Formula	Space group	System	experiment	Functional	Remark	Result
PbPdTl(010)	Fmmm	another cut of the same face	-	r²SCAN	-	surface energy 0.51 J/m²
Ba2BiO6Sb	C2/m	-	volume = 15.54 Å³/atom (diffraction)	r²SCAN	-	volume 15.7 Å³ per atom
Bi3Ni2Pd2Sb	Pmm2	-	-	r²SCAN	-	energy of formation -0.17 eV per atom
TiC/AlN (14 ML)/GaN at +0% strain	-	-	-	our DFT code (PBE)	planes in order from the GaN	sheet density 16.8 10¹²/cm²; mean barrier height 2.05 eV; least buckling of a nitride plane 0.58 Å; depth of the electron gas 12.7 Å; subband splitting 0.327 eV
Dy2Ge5Ru3	P4/mnc	interstitial H (H_i)	-	r²SCAN	4f moments left out	binding energy of one added H atom -0.20 eV; volume that one added H atom takes up 4.3 Å³; change of the cell's net moment with one H atom added 0.00 μB
BaIr2Si2	I4/mmm	-	-	PBE	-	energy of formation -0.80 eV per atom
PPtSr	P2_13	-	-	r²SCAN	-	density 7.96 g/cm³; cohesive energy 4.88 eV/atom; states at Fermi level 0.225 per eV per atom
La2Sb	Pnnm	-	La2Sb (I4/mmm): band gap = 0 eV (a metal, no gap)	PBE	-	calculated band gap 0.00 eV
CuAl2-type AgIn2(101)	-	-	-	PBE	-	surface energy 0.49 J/m²
TaC on 2.5 nm HfO2 and 0.5 nm SiO2, oxygen plane with 3 N, contact plane with 1 Mo	-	-	-	PBEsol rigid separation	-	work of separation 7.00 J/m²
Na3LuI6	P-31c	-	-	HSE06	-	calculated band gap 4.73 eV
GaN: GaN with 1 Al and 2 H added, and 1 Ga removed, in charge state +2, structure 63a261	-	-	-	our DFT code (PBEsol)	-	energy from the start -0.16 eV
CsAcOs4P4	P4/mmm	-	-	PBE	-	net moment 0.00 μB per atom
B6BaNi12	R-3m	-	-	r²SCAN	-	energy of formation -0.32 eV per atom
AcGePd(20-23)	P6_3/mmc	-	-	r²SCAN	-	surface energy 1.07 J/m²
K2Pd3As	R-3m	(0001) surface	-	r²SCAN	-	surface energy 0.51 J/m²
Au on Pd(100) at −2% strain, at 330 K and 0.1 ML/s	-	-	-	VASP (PBE)	-	terrace barrier 0.552 eV; descent barrier 0.488 eV; log10 of the islands per cm² 12.54; seed left bare at 1 ML 3.39 %; atoms swapped into the seed 0.0 %
Pd8Zr	I4/mmm	-	-	r²SCAN	-	density 11.28 g/cm³; energy above competing phases -20 meV/atom; cohesive energy 4.72 eV/atom; states at Fermi level 0.82 per eV per atom
Ir3Si(112)	I4/mcm	-	-	r²SCAN	-	surface energy 2.73 J/m²
BeCaSi(112)	I4_1md	another cut of the same face	-	r²SCAN	-	surface energy 1.04 J/m²
C in Al10Ga26N36	-	-	-	VASP (PBE+U)	-	level above the valence edge 1.075 eV; log10 of the hole capture coefficient -7.46 cm³/s; DLTS peak temperature 498 K; radiative electron capture coefficient 0.408 10⁻¹³ cm³/s
BAs, doped with 10^19.2 cm⁻³ Be, grown at 900 °C with anion share 1	-	-	-	HSE06 (33% exact exchange in cubic BN) defect energies in mass action	-	log10 of the holes per cm³ 19.20; log10 of the solubility per cm³ 18.97; supersaturation 0.108 eV
CeSi2Zr	P2_1/m	-	-	r²SCAN	-	volume 20.5 Å³ per atom
Ca3Cu2Si2	R-3m	-	-	r²SCAN	-	net moment 0.00 μB per atom
CaMgSi	Pnma	-	-	r²SCAN	-	density 2.25 g/cm³; energy above competing phases -90 meV/atom; cohesive energy 3.33 eV/atom
Cd6PdRb2	C2/m	-	-	r²SCAN	-	net moment 0.00 μB per atom
Y2Zr3C4	P-3m1	interstitial He	-	r²SCAN	-	binding energy of one added He atom -1.17 eV; volume that one added He atom takes up 4.5 Å³; change of the cell's net moment with one He atom added 0.00 μB
As2MoRu2Zr	Pmn2_1	-	-	PBEsol	-	density 9.79 g/cm³; states at Fermi level 0.65 per eV per atom
CdLi2Se4Sn	Pmn2_1	-	-	r2SCAN+rVV10	-	net moment 0.00 μB per atom
Na–S complex in GaN	-	-	-	VASP (PBE+U)	-	level above the valence edge 1.308 eV; log10 of the hole capture coefficient -9.96 cm³/s; DLTS peak temperature 652 K; radiative electron capture coefficient 0.149 10⁻¹³ cm³/s
Ba2F6Zn	Cmce	-	-	HSE06	-	calculated band gap 7.42 eV
Cs2HgO2	I4/mmm	-	-	r2SCAN+rVV10	-	net moment 0.00 μB per atom